Calculated properties

- In2AuCl3 (P-3m1, no. 164): PBEsol a 4.220 angstrom, cell length c 10.18 angstrom, density 5.639 g/cm3, mean nearest-neighbour distance 2.919 angstrom
- Nd2HgSiO6 (P4/mmm, no. 123): PBEsol a 3.954 angstrom, cell length c 8.057 angstrom, density 8.082 g/cm3, mean nearest-neighbour distance 2.032 angstrom
- PtSnWSe6 (P3m1, no. 156), under an applied pressure of 2 GPa: rev-vdW-DF2 a 3.654 angstrom, cell length c 16.94 angstrom, density 8.232 g/cm3, mean nearest-neighbour distance 2.596 angstrom, shortest Sn–neighbor distance in the first coordination shell 2.685 angstrom, maximum distance from Sn to its first-shell neighbors 2.689 angstrom
- CoPd2NiGe4 (Pm, no. 6), under an applied pressure of 6 GPa: LDA a 5.462 angstrom, cell length b 3.350 angstrom, cell length c 5.926 angstrom, density 9.509 g/cm3, mean nearest-neighbour distance 2.349 angstrom, shortest Co–neighbor distance in the first coordination shell 2.335 angstrom
- W3Ge2Si4 (Cm, no. 8): r2SCAN a 12.14 angstrom, cell length b 4.598 angstrom, cell length c 4.581 angstrom, density 10.69 g/cm3, mean nearest-neighbour distance 2.603 angstrom, cell angle beta (conventional cell) 100.6 degrees
- AgGaTe2 (P4/mmm, no. 123), under an applied pressure of 1 GPa: PBE a 4.141 angstrom, cell length c 5.814 angstrom, density 7.208 g/cm3, mean nearest-neighbour distance 2.907 angstrom, average Ga-site bond length (6 nearest neighbors) 2.921 angstrom; vs measured: AgGaTe2 (chalcopyrite, I-42d) at ambient pressure: density 6.05 g/cm³ (X-ray)
- ZnCdSi2O6 (Cm, no. 8), (010) biaxial strain, ε = +1.5%: PBEsol a 11.70 angstrom, cell length b 2.810 angstrom, cell length c 6.058 angstrom, density 5.575 g/cm3, mean nearest-neighbour distance 1.843 angstrom, shortest Zn–neighbor distance in the first coordination shell 1.947 angstrom
- MoRu3 (Imm2, no. 44), +1.5% [001] uniaxial strain: PBEsol a 2.705 angstrom, cell length b 8.582 angstrom, cell length c 4.776 angstrom, density 11.96 g/cm3, mean nearest-neighbour distance 2.645 angstrom, shortest Ru–neighbor distance in the first coordination shell 2.643 angstrom
- Ge2STe (P4/mmm, no. 123): r2SCAN a 4.045 angstrom, cell length c 5.721 angstrom, density 5.411 g/cm3, mean nearest-neighbour distance 2.860 angstrom
- InAlN2 (P3m1, no. 156): PBE a 3.347 angstrom, cell length c 16.41 angstrom, density 5.312 g/cm3, mean nearest-neighbour distance 1.992 angstrom, minimum In–neighbor distance d_min 2.110 angstrom
- MgSnN2 (P3m1, no. 156): PBE a 3.453 angstrom, cell length c 5.596 angstrom, density 4.916 g/cm3, mean nearest-neighbour distance 2.065 angstrom
- In4O4SSe (Pmmm, no. 47), (001) biaxial strain, ε = +1%: PBEsol a 3.639 angstrom, cell length b 4.141 angstrom, cell length c 11.67 angstrom, density 5.989 g/cm3, mean nearest-neighbour distance 2.271 angstrom, shortest In–neighbor distance in the first coordination shell 2.174 angstrom
- Sn3Ge6Si (R3m, no. 160), (0001) biaxial strain, ε = +0.5%: PBEsol a 4.209 angstrom, cell length c 51.14 angstrom, density 5.206 g/cm3, mean nearest-neighbour distance 2.520 angstrom, shortest Si–neighbor distance in the first coordination shell 2.404 angstrom, maximum distance from Si to its first-shell neighbors 2.584 angstrom
- SnGe2Si (Cm), Cm order with 62% unlike pairs: PBE a 13.86 angstrom, cell length b 4.174 angstrom, cell length c 7.241 angstrom, density 4.700 g/cm3, mean nearest-neighbour distance 2.483 angstrom, cell angle beta (conventional cell) 99.95 degrees
- B-phase VO2, -2% [100] uniaxial strain: PBEsol a 11.64 angstrom, cell length b 3.726 angstrom, cell length c 6.348 angstrom, density 4.175 g/cm3, mean nearest-neighbour distance 1.804 angstrom, shortest O–neighbor distance in the first coordination shell 1.697 angstrom; vs measured: VO2 (C2/m): a = 12.093, b = 3.702, c = 6.433 Å (on the paper's own axes); unstrained VO2 (VO2(B), C2/m): density 4.05 g/cm³
- Ge2ZrHfO6 (Pmm2, no. 25): r2SCAN a 4.015 angstrom, cell length b 8.035 angstrom, cell length c 4.275 angstrom, density 6.151 g/cm3, mean nearest-neighbour distance 2.045 angstrom
- Mn2FeNi (P4/mmm): PBEsol a 2.834 angstrom, cell length c 5.595 angstrom, density 8.294 g/cm3, mean nearest-neighbour distance 2.434 angstrom, shortest Ni–neighbor distance in the first coordination shell 2.464 angstrom, maximum distance from Ni to its first-shell neighbors 2.464 angstrom
- Na2Cr6O13 (C2/m, no. 12): PBE+U a 14.85 angstrom, cell length b 3.795 angstrom, cell length c 9.062 angstrom, cell angle beta (conventional cell) 99.00 degrees
- MgZn4S4Se (R3m, no. 160): LDA a 3.825 angstrom, cell length c 47.09 angstrom, density 4.118 g/cm3, mean nearest-neighbour distance 2.320 angstrom, shortest Zn–neighbor distance in the first coordination shell 2.295 angstrom, maximum distance from Zn to its first-shell neighbors 2.411 angstrom
- Cs2CuScCl6 (P-3m1): PBEsol a 7.217 angstrom, cell length c 5.946 angstrom, density 3.634 g/cm3, mean nearest-neighbour distance 2.707 angstrom, shortest Sc–neighbor distance in the first coordination shell 2.477 angstrom, maximum distance from Sc to its first-shell neighbors 2.477 angstrom
- PtNiGeSi (Pm): PBE a 4.993 angstrom, cell length b 3.402 angstrom, cell length c 6.709 angstrom, density 10.33 g/cm3, mean nearest-neighbour distance 2.422 angstrom, cell angle beta (conventional cell) 90.33 degrees
- Mo2NbCN2 (Pm): PBEsol a 5.058 angstrom, cell length b 2.853 angstrom, cell length c 5.176 angstrom, density 8.259 g/cm3, mean nearest-neighbour distance 2.028 angstrom, cell angle beta (conventional cell) 119.0 degrees
- LiCu3Al4O8 (C2): PBEsol a 7.450 angstrom, cell length b 7.562 angstrom, cell length c 6.394 angstrom, density 3.997 g/cm3, mean nearest-neighbour distance 1.805 angstrom, cell angle beta (conventional cell) 90.09 degrees
- HfMo2N3 (P-6m2), -1.2% biaxial strain in the (0001) plane: r2SCAN a 2.898 angstrom, cell length c 17.21 angstrom, density 10.95 g/cm3, mean nearest-neighbour distance 2.199 angstrom, shortest N–neighbor distance in the first coordination shell 2.181 angstrom, maximum distance from N to its first-shell neighbors 2.234 angstrom
- HfWVC3 (P-3m1, no. 164), under an applied pressure of 5 GPa: PBE a 3.091 angstrom, cell length c 15.15 angstrom, density 11.90 g/cm3, mean nearest-neighbour distance 2.164 angstrom, shortest C–neighbor distance in the first coordination shell 2.104 angstrom, maximum distance from C to its first-shell neighbors 2.265 angstrom
- Ag2Al3 (P-3m1, no. 164), -4.5% [0001] uniaxial strain: r2SCAN a 4.396 angstrom, cell length c 5.131 angstrom, density 5.738 g/cm3, mean nearest-neighbour distance 2.520 angstrom, shortest Al–neighbor distance in the first coordination shell 2.481 angstrom, maximum distance from Al to its first-shell neighbors 3.113 angstrom
- Ca3P2 (P-3m1): PBEsol a 4.710 angstrom, cell length c 6.581 angstrom, density 2.393 g/cm3, mean nearest-neighbour distance 2.864 angstrom, shortest Ca–neighbor distance in the first coordination shell 2.808 angstrom, maximum distance from Ca to its first-shell neighbors 3.474 angstrom; vs measured: Ca3P2 (phase not stated): density 2.51 g/cm³
- Y2Al5BN8 (P3m1, no. 156), under an applied pressure of 6 GPa: PBE a 3.198 angstrom, cell length c 20.66 angstrom, density 3.953 g/cm3, mean nearest-neighbour distance 1.867 angstrom, shortest Y–neighbor distance in the first coordination shell 2.100 angstrom, maximum distance from Y to its first-shell neighbors 2.314 angstrom
- alpha-NaFeO2-type SrHfN2 (R-3m): LDA a 3.292 angstrom, cell length c 17.47 angstrom, density 8.935 g/cm3, mean nearest-neighbour distance 2.315 angstrom; vs measured: a = 3.345, c = 17.678 Å (powder X-ray diffraction)
- layered perovskite Sr2RuO4, (001) biaxial strain, ε = -4.5%: PBEsol a 3.658 angstrom, cell length c 13.01 angstrom, density 6.489 g/cm3, mean nearest-neighbour distance 2.089 angstrom, shortest Sr–neighbor distance in the first coordination shell 2.463 angstrom, maximum distance from Sr to its first-shell neighbors 2.665 angstrom; vs measured: unstrained Sr2RuO4 (K2NiF4 type, I4/mmm): a = 3.875, c = 12.728 Å, density 5.911 g/cm³
- La2NiSiS6 (P4/mmm, no. 123), under an applied pressure of 15 GPa: PBEsol a 4.361 angstrom, cell length c 8.676 angstrom, density 5.606 g/cm3, mean nearest-neighbour distance 2.339 angstrom, shortest S–neighbor distance in the first coordination shell 2.166 angstrom, maximum distance from S to its first-shell neighbors 2.180 angstrom
- TmYAg2 (Fm-3m, no. 225), (111) biaxial strain, ε = +1.5%: PBE a 7.344 angstrom, density 7.946 g/cm3, mean nearest-neighbour distance 3.127 angstrom, shortest Y–neighbor distance in the first coordination shell 3.126 angstrom, maximum distance from Y to its first-shell neighbors 3.198 angstrom, relative change in the (111) interplanar spacing -0.993 %